{"compound": "Y3NiAl3Ge2", "space_group": "P-62m", "method": "AM05", "near-Fermi-level density of states (DOS, window half-width ≈ 0.2 eV) [states/eV per atom]": 0.491}
{"compound": "W2SiP", "space_group": "P4mm", "method": "HSE", "min. optical phonon freq. at Γ (imag. as negative) [1/cm]": 160.6}
{"compound": "Cs2CaBrClI2", "space_group": "Immm", "method": "LDA", "electron band mass [m_e]": 0.32}
{"compound": "InTi2C", "space_group": "R3m", "method": "r²SCAN", "crystal density [g/cm^3]": 6.146, "mean nearest-neighbour distance [angstrom]": 2.346, "lattice constant a [angstrom]": 3.126, "unit-cell edge length c [angstrom]": 21.32, "mean bond length between the In site and its 12 nearest neighbours [angstrom]": 3.081, "observed": "InTi2C (P63/mmc): density = 6.2 g/cm³ (theoretical density from lattice parameters)"}
{"compound": "Sc2NbAlC", "space_group": "P4/mmm", "system": "on the lattice of Sc2ZrAlC", "method": "GGA-PBEsol", "ρλ product along [001] [10⁻¹⁶ Ω m²]": 11.85}
{"compound": "Zn3Zr2TiN6", "space_group": "P31m", "method": "PET-OMat-S+D3(BJ) (machine-learned potential)", "formation enthalpy [eV/atom]": -1.0}
{"compound": "K6Hg3O", "space_group": "C2/m", "system": "at 1 gigapascals", "method": "HSE", "calculated bandgap energy [eV]": 0.0}
{"compound": "TaAl2W3", "space_group": "P4/mmm", "method": "OFR2", "formation enthalpy [eV/atom]": 0.1}
{"compound": "Na2LiSbSe4", "space_group": "I-4", "method": "CAM-B3LYP", "calculated bandgap energy [eV]": 5.3}
{"compound": "LaY3O8", "space_group": "Cm", "method": "GGA-PBEsol", "aggregate compressional wave velocity V_P [km s⁻¹]": 5.938, "polycrystalline transverse sound velocity [km s⁻¹]": 3.267, "Θ_D (elastic) [K]": 459.5}
{"compound": "Ti4Ga3Hg", "space_group": "I4/mmm", "method": "r²SCAN", "remark": "without LO-TO splitting", "highest-frequency Γ mode without LO–TO splitting [1/cm]": 307}
{"compound": "InGeO3", "space_group": "P-31m", "method": "rVV10", "remark": "doubtful", "κ_L,c(300 K) [W/mK]": 13.30}
{"compound": "Gd3NiAg2", "space_group": "P4/mmm", "method": "MACE-MPA-0 (machine-learned potential)", "bulk elastic modulus [GPa]": 65}
{"compound": "Zr3N2", "space_group": "R-3m", "system": "at 1.5 gigapascals", "method": "GGA-PBEsol", "remark": "doubtful: the average over energy may be far from the value at the Fermi level itself, and can even change the other way", "near-Fermi-level density of states (DOS, window half-width ≈ 0.2 eV) [states/eV per atom]": 0.550}
{"compound": "CoPdNi2", "space_group": "R3m", "system": "+2.4% biaxial strain in the (0001) plane", "method": "HISS", "V/N [Å3/atom]": 13}
{"compound": "Ru3CuAl4", "space_group": "P4/mmm", "method": "GGA-PBEsol", "remark": "without LO-TO splitting", "highest-frequency Γ mode without LO–TO splitting [1/cm]": 360}
{"compound": "Li2CdSiSe4", "space_group": "I-4", "system": "-0.8% strain applied along the [100] axis", "method": "GGA-PBEsol", "min. optical phonon freq. at Γ (imag. as negative) [1/cm]": 52.06}
{"compound": "YMo2Si2C", "space_group": "P4/mmm", "method": "r²SCAN", "ρλ product along [001] [10⁻¹⁶ Ω m²]": 14.97}
{"compound": "FeV", "space_group": "Pm-3m", "system": "biaxially strained by -2% in the (001) plane", "method": "r²SCAN", "remark": "doubtful", "V/N [Å3/atom]": 12, "observed": "unstrained FeV (Pm-3m): volume = 12.32 Å³/atom (diffraction)"}
{"compound": "CdSiF6", "space_group": "Fm-3m", "method": "r²SCAN", "crystal density [g/cm^3]": 3.555, "mean nearest-neighbour distance [angstrom]": 1.755, "lattice constant a [angstrom]": 7.805, "mean bond length between the Cd site and its 6 nearest neighbours [angstrom]": 2.213}
{"compound": "PbSn2S3", "space_group": "Immm", "method": "GGA-PBEsol", "calculated bandgap energy [eV]": 0.0}
{"compound": "Ga2GeS", "space_group": "I-42d", "system": "at 4 GPa", "method": "GGA-PBEsol", "min. optical phonon freq. at Γ (imag. as negative) [1/cm]": 64.13}
{"compound": "Co2PtNiAl2", "space_group": "P-4m2", "method": "HISS", "remark": "doubtful", "near-E_F spin polarization [%]": -13.04, "max. atomic spin moment m_s [μ_B]": 1.834}
{"compound": "Ba2ZrTiO6", "space_group": "Fm-3m", "method": "HSE", "calculated direct gap E_g,dir [eV]": 3.825}